{"compound": "Al2Pu", "space_group": "P6/mmm, No. 191", "method": "HISS", "remark": "not the ground state", "magnetic moment per atom [μB per atom]": 1.75}
{"compound": "C16H8N2", "space_group": "P-1, No. 2", "system": "at 3 GPa", "experimental value": "C16H8N2 (P-1) at ambient pressure: volume = 10.38 Å³/atom (103 K, diffraction)", "method": "rVV10", "cell volume per atom [Å³ per atom]": 8.9}
{"compound": "CuFeCa2O4", "space_group": "Cmmm, No. 65", "method": "r2SCAN", "magnetic moment per atom [μB per atom]": 0.40}
{"compound": "WC-type RuB", "system": "+0.8% uniaxial strain along [11-20]", "method": "PET-OMAD-S (machine-learned potential)", "strain energy [meV atom⁻¹]": 0.715, "longitudinal stress in uniaxial tension (+) or compression (−) [GPa]": 3.026}
{"compound": "D019 Fe3Ge", "system": "-1.2% biaxial strain in the (0001) plane", "experimental value": "unstrained Fe3Ge (Ni3Sn type, P63/mmc): saturation moment per atom = 1.43 μB", "method": "MS2", "magnetic moment per atom [μB per atom]": 1.62}
{"compound": "Al5CoRh2W2", "space_group": "P-1, No. 2", "system": "P-1 order", "method": "PET-OMat-S (machine-learned potential)", "bulk modulus K [GPa]": 170}
{"compound": "ScIn3AlN5", "space_group": "Imm2", "system": "+3% biaxial strain in the (001) plane", "method": "PBEsol", "cell volume per atom [Å³ per atom]": 14.3}
{"compound": "CoNiAl2", "space_group": "Fm-3m", "method": "AM05", "remark": "doubtful", "mean Fermi velocity ⟨vF⟩ [10⁵ m/s]": 3.643}
{"compound": "chalcopyrite-type CuPN2", "system": "+0.8% biaxial strain in the (100) plane", "method": "HSE06", "remark": "doubtful", "directionally averaged hole effective mass (harmonic mean) [m_e]": 1.584}
{"compound": "Al2GaN3", "space_group": "P3m1, No. 156", "experimental value": "Al2GaN3 (alloy, P63mc): band gap = 4.87 eV (film, optical transmittance and reflectance)", "method": "HSE06@PBE", "calculated minimum direct band gap [eV]": 4.343}
{"compound": "CdSiSbAs", "space_group": "I212121, No. 24", "method": "PET-MAD-S 1.6 (machine-learned potential)", "formation energy from the elements [eV/atom]": -0.07}
{"compound": "AuNbN2", "space_group": "R-3m", "method": "PBEsol", "polycrystalline shear modulus in the Voigt-Reuss-Hill approximation [GPa]": 70.44, "Young's modulus (Voigt–Reuss–Hill average) [GPa]": 190.6, "elastic constant C11 [GPa]": 343.8, "elastic constant C12 [GPa]": 102.3, "elastic constant C13 [GPa]": 143.4, "elastic constant C33 [GPa]": 526.0}
{"compound": "Zr6CN4O", "space_group": "C2, No. 5", "system": "+3% biaxial strain in the (001) plane", "method": "HSE06", "density of states N(E) averaged over approximately EF ± 0.4 eV [states/eV per atom]": 0.247, "strain energy [meV atom⁻¹]": 31.12, "mean in-plane normal stress in the tension-positive convention [GPa]": 13.23}
{"compound": "PtCsF6", "space_group": "R-3m, No. 166", "system": "-1% uniaxial strain along [1-100]", "method": "PBEsol", "cell volume per atom [Å³ per atom]": 18.0}
{"compound": "Ga5CoU", "space_group": "P4/mmm, No. 123", "experimental value": "band gap = 0 eV (a metal, no gap)", "method": "r2SCAN+SOC", "calculated band-gap energy [eV]": 0.00}
{"compound": "corundum-type V2O3", "system": "+3% uniaxial strain along [11-20], other dimensions held", "method": "r2SCAN", "mean NN distance [angstrom]": 1.977, "minimum distance from O to its nearest neighbors [angstrom]": 1.972, "distance from O to its farthest first-shell neighbor [angstrom]": 2.099}
{"compound": "AuPd4Mn", "space_group": "P-1, No. 2", "method": "HSE12s", "calculated band-gap energy [eV]": 0.00}
{"compound": "Be2SnGeAs4", "space_group": "I-4", "method": "r2SCAN", "directionally averaged hole effective mass (harmonic mean) [m_e]": 0.182}
{"compound": "BiLiO2", "space_group": "P63/mmc, No. 194", "method": "PBEsol", "n at 193 nm": 1.947, "k at 193 nm": 1.271, "directionally averaged long-wavelength refractive index": 2.266, "birefringence Δn (ne − no)": -0.649}
{"compound": "AgNaSe", "space_group": "Cmme, No. 67", "system": "on the lattice of NaAgS", "method": "HSE06", "calculated minimum direct band gap [eV]": 3.171}
{"compound": "AlCd2NS2", "space_group": "Cmc21, No. 36", "system": "on the lattice of Zn2AlNS2", "method": "r2SCAN", "electron effective mass m* [m_e]": 0.26}
{"compound": "Al3In2As3Sb2", "space_group": "Imm2, No. 44", "method": "PBEsol", "formation energy from the elements [eV/atom]": -0.21}
{"compound": "Ga3Co4V", "space_group": "I4/mmm, No. 139", "method": "mBEEF", "magnetic moment per atom [μB per atom]": 0.31}
{"compound": "Ga2Sr", "space_group": "P6/mmm, No. 191", "method": "PBEsol", "lowest zone-center optical phonon frequency (negative if imaginary) [cm^-1]": 76.79}
{"compound": "SnAu3Mg4", "space_group": "R-3m, No. 166", "method": "SevenNet-l3i5 (machine-learned potential)", "cell volume per atom [Å³ per atom]": 19.4}
{"compound": "CuAs2O6", "space_group": "P-1, No. 2", "method": "SevenNet-l3i5 (machine-learned potential)", "polycrystalline shear modulus in the Voigt-Reuss-Hill approximation [GPa]": 12.84, "Young's modulus (Voigt–Reuss–Hill average) [GPa]": 32.42, "Voigt-Reuss-Hill Poisson ratio ν_VRH": 0.262, "longitudinal sound speed in the polycrystalline material [km/s]": 3.282, "polycrystalline shear wave velocity [km/s]": 1.863, "θD from elastic constants [K]": 247.8}
{"compound": "CaH2Te2", "space_group": "P-3m1", "method": "rVV10", "elastic constant C13 [GPa]": 8.96, "elastic constant C33 [GPa]": 18.70, "elastic constant C44 [GPa]": 9.40, "Voigt-Reuss-Hill Poisson ratio ν_VRH": 0.346}
{"compound": "InYSe3", "space_group": "R3m, No. 160", "method": "r2SCAN+rVV10", "calculated minimum direct band gap [eV]": 1.058}
{"compound": "BeCd7S6Se2", "space_group": "P3m1, No. 156", "system": "-1% biaxial strain in the (11-20) plane", "method": "PBEsol", "electron effective mass m* [m_e]": 0.13}
{"compound": "AlLaBi2O6", "space_group": "P4/mmm, No. 123", "method": "MS0", "density of states N(E) averaged over approximately EF ± 0.2 eV [states/eV per atom]": 0.070}
{"compound": "VClBr3", "space_group": "Pmn21, No. 31", "system": "at 1.5 GPa", "method": "LDA", "magnetic moment per atom [μB per atom]": 0.20}
{"compound": "In2Al3AuSe8", "space_group": "P-4, No. 81", "method": "vdW-DF-cx", "directionally averaged hole effective mass (harmonic mean) [m_e]": 0.982}